Computed values

wurtzite GaN(101̄0), 8.4 Å thick film | DFT (LDA) | calculated band-gap energy: 1.54 eV [experiment: bulk GaN (wurtzite, P63mc): band gap 3.4 eV (optical)]
orthorhombic In₃P₂Sb in C222, #21 | BLYP | calculated energy gap between occupied and unoccupied states: 0.032 eV
monoclinic Zn₂PBr in P2, #3 | DFT (PBEsol) | me*: 0.43 m₀
ordered In₀.₇₅Ga₀.₂₅Se₀.₇₅S₀.₂₅, two-dimensional structure | DFT (PBEsol) | formation energy per atom: -0.50 eV per atom
MoAlB MAB phase | MS2 (remark: doubtful: it includes the strain energy of another functional's geometry) | formation energy per atom: -0.41 eV per atom [experiment: formation enthalpy -132 kJ/mol (layered orthorhombic MoAlB, ceramic, 298 K, thermal analysis and calorimetry with literature data for MoB and Al)]
tetragonal RhO₂(001) in P4₂/mnm, #136, 4.7 Å thick film | SevenNet-l3i5 (machine-learned potential) | specific surface energy: 1.57 J m-2
hexagonal Rb₃As in P6₃/mmc, #194, Si_As, 1/6 substitution | DFT (r2SCAN) | substitution energy: 2.90 eV
CuPt-ordered In₀.₅Al₀.₅P | PW91 | calculated band-gap energy: 1.38 eV [experiment: In0.5Al0.5P (alloy, F-43m): smallest direct gap 2.69 eV (film, 5 K)]